Calculated properties

In$_4$NAs$_3$ (Pmm2), under biaxial strain of -1% in the (010) plane by CHGNet 0.3.0 (machine-learned potential) => strain energy 0.683 meV/atom, mean biaxial stress (tension positive) -0.395 GPa
BNbO$_4$ (I4$_1$/amd), shear strain of +3% between the [110] and [001] directions by DFT (PBE) => nearest-neighbor distance averaged over all atoms 1.573 Å, minimum first-shell distance around B 1.471 Å, maximum first-shell bond length around boron 1.485 Å
nickel phosphorus triselenide (R3) by r2SCAN+rVV10 => volume per atom 21 Å^3/atom
ScB3P4 (R3m), at 3 GPa by GFN1-xTB (tight binding) => volume per atom 13 Å^3/atom
ZrTiSe4, sheet, +0.8% biaxial strain in its plane by GFN1-xTB (tight binding) => Fermi-level density of states 0.374 states/eV per atom, strain energy 0.604 meV/atom, mean in-plane stress (σ$_{xx}$ + σ$_{yy}$)/2 (negative in compression) 0.357 N/m
titanium(IV) oxide (P6$_2$22), under biaxial strain of +1% in the (10$\bar{1}$0) plane by GFN1-xTB (tight binding) => hole effective mass m$_h$* harmonically averaged over directions 2.662 m0, strain energy 0.869 meV/atom, mean biaxial stress (tension positive) 0.815 GPa [expt.: unstrained TiO2 (anatase, I41/amd): hole mass 0.8 m_e (298 K)]
double perovskite Ba$_2$CaOsO$_6$, under biaxial strain of +2.25% in the (111) plane by PET-OMat-S (machine-learned potential) => volume per atom 16 Å^3/atom [expt.: unstrained Ba2CaOsO6 (Fm-3m): volume 14.60 Å³/atom (diffraction)]
ordered Ga$_{0.6}$Al$_{0.4}$As$_{0.8}$Sb$_{0.2}$ (R3m) by DFT-LDA (remark: doubtful: the gap is so narrow that the bands may be crossed or inverted) => computed minimum vertical band gap 0.032 eV
MgEu5Sb3 (P63/mcm) by PBE+U => a 9.786 Å, unit cell dimension c 7.078 Å
WReSe$_4$ (P$\bar{6}$m2) by SCAN => mean density of states in a window of roughly ±0.2 eV centred on E$_F$ 0.395 states/eV per atom, spin polarization near the Fermi level 62.49 %, largest on-site spin moment 0.787 μ_B
Cs2SnCl3I3 (R3m) by SevenNet-l3i5+D3(BJ) (machine-learned potential) => elastic stiffness coefficient c$_{44}$ 4.28 GPa
MoW$_2$GeSi$_5$ (Cm) by PET-OMat-S (machine-learned potential) => volume per atom 14 Å^3/atom
HfSnS$_2$Se$_2$, free-standing 2D crystal, uniaxial strain ε$_{yy}$ = +2%, y in-plane and ⊥ shortest lattice vector by r2SCAN meta-GGA (remark: doubtful) => EA 6.2 eV
ScVZn$_2$ (P4/mmm), shear strain of +2.4% between the [100] and [001] directions by DFT-LDA => mean density of states in a window of roughly ±0.2 eV centred on E$_F$ 1.013 states/eV per atom, ⟨v$_F$⟩ 1.917 10⁵ m/s, spin polarization near the Fermi level -1.52 %, largest on-site spin moment 1.136 μ_B
cubic VFeSb, lattice fixed to that of NbFeSb by DFT (PBE) => nearest-neighbor distance averaged over all atoms 2.580 Å, average V-site bond length (4 nearest neighbors) 2.580 Å
ordered Ga$_{0.75}$Al$_{0.25}$P$_{0.5}$Sb$_{0.5}$ (P3m1) by r2SCAN meta-GGA => mean density of states in a window of roughly ±0.2 eV centred on E$_F$ 0.025 states/eV per atom
PtPd5Ge2Si (Pm), +1% uniaxial strain along [100] by PET-OMat-S (machine-learned potential) => strain energy 0.324 meV/atom, axial stress under uniaxial loading (tensile positive) 0.303 GPa
Pb$_3$W$_2$O$_9$ (R$\bar{3}$c) by DFT-LDA => average electron effective mass 1.62 m0
ordered Hf$_{0.5}$Zr$_{0.5}$N (P4/mmm) by RPBE => mean density of states in a window of roughly ±0.2 eV centred on E$_F$ 0.328 states/eV per atom, ⟨v$_F$⟩ 9.622 10⁵ m/s
rubidium iodide (Pm$\bar{3}$m), lattice fixed to that of KI by DFT (PBEsol) => static relative permittivity 7 [expt.: unstrained RbI (NaCl structure, Fm-3m): static permittivity 5 (350 K)]
InSe, sheet by LAK => EA 4.2 eV
Sr$_2$TiNbO$_6$ (I4/m), under biaxial strain of +2% in the (001) plane by DFT (PBE) => mean density of states in a window of roughly ±0.2 eV centred on E$_F$ 0.229 states/eV per atom, strain energy 9.118 meV/atom, mean biaxial stress (tension positive) 5.815 GPa
YTlBr$_4$ (Cmmm) by PET-OMAD-S (machine-learned potential) (remark: without LO-TO splitting) => highest Γ-point phonon frequency 196 cm^-1
Fe$_3$Ta$_4$O$_{13}$ (Cm) by r2SCAN meta-GGA => total magnetic moment per atom 0.2 μB/atom
TaMnRhAl (F$\bar{4}$3m) by DFT (PBE) => lowest optical-branch frequency at the BZ center (negative for an imaginary mode) 176.6 cm^-1
ordered Cd$_{0.5}$Zn$_{0.5}$S$_{0.75}$Se$_{0.25}$ (P3m1) by r2SCAN+rVV10 => hole effective mass m$_h$* harmonically averaged over directions 0.455 m0
ordered CdS$_{0.5}$Se$_{0.5}$ (R3m), (0001) plane strained biaxially by +1.5%, remaining dimensions unchanged by HSE06@PBE => computed energy gap 1.5 eV
CsInO$_2$ (P6$_3$/mmc), at 16 GPa by DFT (PBEsol) => average electron effective mass 0.32 m0
BaSrZr2O6 (P4/mmm) by r2SCAN meta-GGA (remark: doubtful: it includes the strain energy of another functional's geometry) => formation enthalpy -3.6 eV atom⁻¹
ditantalum pentoxide (Pbam) by DFT (PBE) => average electron effective mass 0.72 m0
Sb2Se3 (Pnma), +2% biaxial strain in the (100) plane, other dimensions held by DFT-LDA (remark: doubtful) => average electron effective mass 0.31 m0 [expt.: unstrained Sb2Se3 (Pnma): electron mass 2.2 m_e]
ordered Sc$_{0.5}$Al$_{0.5}$N (R$\bar{3}$m) by SevenNet-0 (machine-learned potential) => elastic stiffness coefficient c$_{44}$ 114.8 GPa